rhombohedral PbGeF8 in R-3 | DFT-r2SCAN | net magnetization: 0.0 μB/atom
InZrTe2 in R-3m | r2SCAN+rVV10 | net magnetization: 0.0 μB/atom
brannerite-type CoV2O6 | r2SCAN+U (remark: the magnetic order is undecided) | net magnetization: 0.0 μB/atom; vs experiment: saturation moment per atom 0.5 μB (powder, in a saturating field, 2 K, SQUID-VSM)
orthorhombic Rb2Au2Ga in Cmcm | DFT-r2SCAN | net magnetization: 0.0 μB/atom
tetragonal RbBaAgC4 in I4mm | DFT-r2SCAN | net magnetization: 0.0 μB/atom
rhombohedral KBe2(BO3)F2 in R32 | r2SCAN+rVV10 | net magnetization: 0.0 μB/atom
trigonal SrGaSnH in P3m1 | DFT-PBE | net magnetization: 0.0 μB/atom
tetragonal B4CO4 in I-4 | DFT-r2SCAN | net magnetization: 0.0 μB/atom
beta-P4S5 | r2SCAN+D4 | net magnetization: 0.0 μB/atom
orthorhombic KBF2(OH)2 in Fdd2 | r2SCAN+rVV10 | net magnetization: 0.0 μB/atom
tetragonal CsPaI6 in I41 | DFT-PBE | net magnetization: 0.0 μB/atom
PbCu2O3 in Cmme | DFT-r2SCAN | net magnetization: 0.0 μB/atom